Computed values

Calculations on TiVFe2 (P4/mmm) with MACE-MPA-0 (machine-learned potential) yield a volume of 12.4 Å3/atom.
Calculations on B2 KBr with DFT-PBEsol yield an elastic tensor component C44 of 5.89 GPa, a Poisson's ratio (Voigt–Reuss–Hill average) of 0.278, a longitudinal sound velocity vl (polycrystalline) of 3.119 km/s, a vt (polycrystal) of 1.730 km/s and a θD from the mean sound velocity of 183.9 K. As measured, KBr (Fm-3m) has a longitudinal speed of sound of 3.08 km/s (298 K) and a Debye temperature of 177 K (representative value). As measured, KBr (rock salt, Fm-3m) has a transverse speed of sound of 1.696 km/s (single crystal, 300 K, Hill average of single-crystal constants, ultrasonic pulse). As measured, KBr (rocksalt, Fm-3m) has a Poisson's ratio of 0.3.
Calculations on GaAl2P2As (P3m1) (+3% biaxial strain in the (10-10) plane) with DFT-PBE yield a hole effective mass (harmonic mean over directions) of 0.185 mₑ, a strain energy Es of 18.06 meV/atom and an average in-plane stress (tensile positive) of 4.325 GPa.
With DFT-r2SCAN, we obtain for PdTiZr2Si4 (Pm) (-3.6% biaxial strain in the (001) plane) a calculated E_gap of 0.00 eV.
Calculations on Li3FeN2 (Ibam) (+1% uniaxial strain along [010]) with PET-OMat-S (machine-learned potential) yield a strain energy Es of 0.591 meV/atom and an axial stress under uniaxial loading (tensile positive) of 2.087 GPa.
With DFT-PBE, we obtain for HgTe (P3221) a lowest zone-center optical phonon frequency (negative if imaginary) of 16.94 1/cm.
Calculations on Al2PSb (P3m1) with DFT (LDA) yield a lowest zone-center optical phonon frequency (negative if imaginary) of 70.01 1/cm.
Calculations on Ba3SrNb2O9 (P-3m1) (+1.5% biaxial strain in the (0001) plane) with DFT-PBE yield a volume of 16.4 Å3/atom. As measured, unstrained Ba3SrNb2O9 (P63/mmc) has a volume of 16.33 Å³/atom (diffraction).